DFT results

ordered Hf₀.₅Zr₀.₅O₂ (Cmmm, no. 65), +1.5% (001) biaxial strain by PBE (remark: without LO-TO splitting) → top optical phonon 737 cm⁻¹
Pd2Au (Immm) by PBEsol (remark: without LO-TO splitting) → top optical phonon 183 cm⁻¹
hexagonal tripotassium antimonide, P = 3 GPa by r2SCAN (remark: without LO-TO splitting) → top optical phonon 167 cm⁻¹
Ti (P6/mmm), +1% uniaxial strain along [11-20] by PBE (remark: without LO-TO splitting) → top optical phonon 218 cm⁻¹
rock-salt sodium bromide (Fm-3m, no. 225), +3% axial strain along [001] at fixed cross-section by SevenNet-0 (machine-learned potential) (remark: without LO-TO splitting) → top optical phonon 121 cm⁻¹ [observed: NaBr (Fm-3m): highest zone-centre phonon = 135 cm⁻¹ (film, far-infrared transmission)]
zinc-blende hafnium monocarbide, -1.2% uniaxial strain parallel to [111] by rev-vdW-DF2 (remark: without LO-TO splitting) → top optical phonon 561 cm⁻¹
SnSi5 (Imm2), -2% biaxial strain in the (001) plane by PBEsol (remark: without LO-TO splitting) → top optical phonon 510 cm⁻¹
InGaPAs (P3m1, no. 156), P = 1 GPa by GFN1-xTB (tight binding) (remark: without LO-TO splitting) → top optical phonon 327 cm⁻¹
Ba₂TaTiO₆ (Fm-3m, no. 225) by PBE (remark: without LO-TO splitting) → top optical phonon 710 cm⁻¹
tetragonal rutile stannic oxide, -1.5% uniaxial strain parallel to [001] by MACE-MPA-0 (machine-learned potential) (remark: without LO-TO splitting) → top optical phonon 709 cm⁻¹ [observed: unstrained SnO2 (rutile, P42/mnm): highest zone-centre phonon = 779.2 cm⁻¹ (powder, Raman)]
ZnCu₃O₄ (I4mm, no. 107), using the ZnSn₃O₄ cell parameters by PBE+D3(BJ) (remark: without LO-TO splitting) → top optical phonon 602 cm⁻¹
InAlPAs (P3m1, no. 156) by PET-MAD-S 1.6 (machine-learned potential) (remark: without LO-TO splitting) → top optical phonon 370 cm⁻¹
Cd6S5Se (P-3m1) by MACE-MPA-0 (machine-learned potential) (remark: without LO-TO splitting) → top optical phonon 250 cm⁻¹
mercuric phosphide (Pn-3m, no. 224) by PET-MAD-S 1.6 (machine-learned potential) (remark: without LO-TO splitting) → top optical phonon 189 cm⁻¹
FeMnB (Ima2, no. 46) by PET-OMat-S (machine-learned potential) (remark: without LO-TO splitting) → top optical phonon 584 cm⁻¹
ordered In₀.₅Ga₀.₅N (P-4m2, no. 115), -2% (001) biaxial strain by GFN1-xTB (tight binding) (remark: without LO-TO splitting) → top optical phonon 450 cm⁻¹
W₂MoS₉ (Cmmm, no. 65) by PET-OMAD-S (machine-learned potential) (remark: without LO-TO splitting) → top optical phonon 453 cm⁻¹
ordered Sn₀.₅Si₀.₅O₂ (Cmmm, no. 65), P = 8 GPa by rigid-ion Morse (force field) (remark: without LO-TO splitting) → top optical phonon 979 cm⁻¹
ordered Si₀.₅Ge₀.₅ (P3m1, no. 156), +1.5% (0001) biaxial strain by PBEsol (remark: without LO-TO splitting) → top optical phonon 465 cm⁻¹ [observed: Si0.5Ge0.5 (diamond-type random alloy, Fd-3m): highest zone-centre phonon = 490 cm⁻¹ (film, 300 K, Raman scattering)]
Ti₃C₂Ge (P6₃/mmc, no. 194), -1.5% (0001) biaxial strain by MACE-MPA-0 (machine-learned potential) (remark: without LO-TO splitting) → top optical phonon 692 cm⁻¹ [observed: unstrained Ti3C2Ge (P63/mmc): highest zone-centre phonon = 664 cm⁻¹ (highest Raman-active mode, A1g, Raman spectroscopy)]
VCoSi (F-43m) by PET-OMat-S (machine-learned potential) (remark: without LO-TO splitting) → top optical phonon 356 cm⁻¹
InGa₃Te₂Se₂ (P3m1, no. 156) by PBE+D3(BJ) (remark: without LO-TO splitting) → top optical phonon 277 cm⁻¹
CuZn₂ScS₄ (I-42m, no. 121) by PET-MAD-S 1.6 (machine-learned potential) (remark: without LO-TO splitting) → top optical phonon 363 cm⁻¹
HfZrC2 (R-3m), +1% biaxial strain in the (0001) plane by PBE (remark: without LO-TO splitting) → top optical phonon 666 cm⁻¹